Calculated properties

V2RhPt (P4/mmm) | hybrid DFT (HSE06) | density of states within about 0.2 eV of the Fermi level 0.654 states/eV per atom | mean Fermi velocity 5.364 10⁵ m/s
Sc3Pt2In (P4/mmm) | r²SCAN-L | density of states within about 0.2 eV of the Fermi level 0.642 states/eV per atom
Nb2PdS4 (C2/m) | DFT (LDA) | density of states within about 0.2 eV of the Fermi level 0.532 states/eV per atom
PbSiGe6 (I-4), ε_biax = -0.75% in the (110) plane | DFT (PBEsol) | density of states within about 0.2 eV of the Fermi level 0.032 states/eV per atom | energy relative to the unstrained cell 1.199 meV/atom | mean in-plane stress, positive in tension -1.032 GPa
Au2InBi (P4/mmm) | PBEsol+D3 | density of states within about 0.2 eV of the Fermi level 0.437 states/eV per atom | mean Fermi velocity 9.893 10⁵ m/s
Ti5Ga (Cmmm), on the lattice of Ti5Sn | SOGGA11 | density of states within about 0.2 eV of the Fermi level 1.527 states/eV per atom
Ti6CdSn (Pmm2), fixed Ti6InSn cell | DFT (r2SCAN) | density of states within about 0.2 eV of the Fermi level 0.854 states/eV per atom
HfTaSnTe6 (P3m1), +1.5% uniaxial strain along [1-100] | r²SCAN+D3(BJ) | density of states within about 0.2 eV of the Fermi level 0.418 states/eV per atom | energy relative to the unstrained cell 1.412 meV/atom | uniaxial stress, positive in tension 1.004 GPa
RuIr4Ni (Amm2) | vdW-DF | density of states within about 0.2 eV of the Fermi level 1.310 states/eV per atom
TaCrIrNi (Pmmm) | DFT (r2SCAN) | density of states within about 0.2 eV of the Fermi level 0.755 states/eV per atom | mean Fermi velocity 3.600 10⁵ m/s | spin polarisation near the Fermi level -0.38 % | largest spin moment on one atom 2.550 μB
TiSTe (P3m1), +2.4% biaxial strain in the (0001) plane | HSE03 | density of states within about 0.2 eV of the Fermi level 0.232 states/eV per atom
A15 V3Au | DFT (r2SCAN) | density of states within about 0.2 eV of the Fermi level 1.625 states/eV per atom
Ru7Ir3 (P-6m2) | DFT (r2SCAN) | density of states within about 0.2 eV of the Fermi level 0.756 states/eV per atom
Ti2InN (R3m), biaxially strained by -4.5% in the (11-20) plane, cell otherwise fixed | DFT (PBEsol) | density of states within about 0.2 eV of the Fermi level 0.516 states/eV per atom | mean Fermi velocity 2.849 10⁵ m/s | energy relative to the unstrained cell 74.87 meV/atom | mean in-plane stress, positive in tension -21.06 GPa
YCu (Cmcm), fixed YAu cell | AM05 | density of states within about 0.2 eV of the Fermi level 0.917 states/eV per atom | mean Fermi velocity 2.848 10⁵ m/s
TaMnPd6 (P4/mmm) | hybrid DFT (HSE06) | density of states within about 0.2 eV of the Fermi level 0.167 states/eV per atom | spin polarisation near the Fermi level 13.27 % | largest spin moment on one atom 4.553 μB
CaSrZn2Sn2 (P-3m1) | DFT (PBEsol) | density of states within about 0.2 eV of the Fermi level 0.205 states/eV per atom
Co2NiCu (P2_1/m) | DFT (PBEsol) | density of states within about 0.2 eV of the Fermi level 1.034 states/eV per atom | spin polarisation near the Fermi level -67.49 % | shear modulus (Hill average) 98.52 GPa | Young's modulus (Hill average) 256.7 GPa | largest spin moment on one atom 1.654 μB | Poisson's ratio (Hill average) 0.303
SrRuO3 (Imma), +2% biaxial strain in the (010) plane, other dimensions held | DFT (r2SCAN) | density of states within about 0.2 eV of the Fermi level 0.273 states/eV per atom | spin polarisation near the Fermi level -89.89 % | largest spin moment on one atom 1.440 μB | energy relative to the unstrained cell 12.55 meV/atom | mean in-plane stress, positive in tension 8.283 GPa; vs lab value: unstrained SrRuO3 (Pnma): ordered moment 1.4 μB (for Ru, neutron powder diffraction)
Ti4TaAl5 (P4/mmm) | DFT (r2SCAN) | density of states within about 0.2 eV of the Fermi level 0.718 states/eV per atom
YHfFe2CGe2 (Cm) | SG4 | density of states within about 0.2 eV of the Fermi level 0.507 states/eV per atom
Hf3MoC3N (Amm2) | MN12-SX | density of states within about 0.2 eV of the Fermi level 0.249 states/eV per atom
ZrCu4Mg (F-43m) | DFT (PBEsol) | density of states within about 0.2 eV of the Fermi level 0.440 states/eV per atom | shear modulus (Hill average) 62.53 GPa | Young's modulus (Hill average) 161.8 GPa | elastic constant C11 194.8 GPa | elastic constant C12 99.26 GPa | elastic constant C44 74.87 GPa
Mg2Au2Ga (Immm), ε_biax = +1% in the (010) plane | DFT (PBEsol) | density of states within about 0.2 eV of the Fermi level 0.293 states/eV per atom | energy relative to the unstrained cell 1.181 meV/atom | mean in-plane stress, positive in tension 1.061 GPa
Ti2MoGe2Si4 (C222), ε_biax = +1.5% in the (100) plane | LAK | density of states within about 0.2 eV of the Fermi level 0.295 states/eV per atom
Rb2AgNiF6 (Fm-3m) | BLYP | density of states within about 0.2 eV of the Fermi level 0.162 states/eV per atom | spin polarisation near the Fermi level 99.41 % | largest spin moment on one atom 1.086 μB
Ni3Ga (I4/mmm) | WC | density of states within about 0.2 eV of the Fermi level 1.252 states/eV per atom | mean Fermi velocity 1.875 10⁵ m/s
V4ZnAlC2 (P-6m2), +1% uniaxial strain along [1-100] | DFT (LDA) | density of states within about 0.2 eV of the Fermi level 0.579 states/eV per atom
Y5SiS4 (I4/m) | hybrid DFT (HSE06) | density of states within about 0.2 eV of the Fermi level 0.321 states/eV per atom
TiPdAu (I4mm), -2% uniaxial strain along [110] | DFT (r2SCAN) | density of states within about 0.2 eV of the Fermi level 0.451 states/eV per atom | mean Fermi velocity 4.170 10⁵ m/s | energy relative to the unstrained cell 5.202 meV/atom | uniaxial stress, positive in tension -5.017 GPa
PdPt3GeSi3 (R3m) | vdW-DF-cx | density of states within about 0.2 eV of the Fermi level 0.191 states/eV per atom
CoAg8 (I4/mmm) | BEEF-vdW | density of states within about 0.2 eV of the Fermi level 0.399 states/eV per atom | spin polarisation near the Fermi level -33.54 % | largest spin moment on one atom 1.866 μB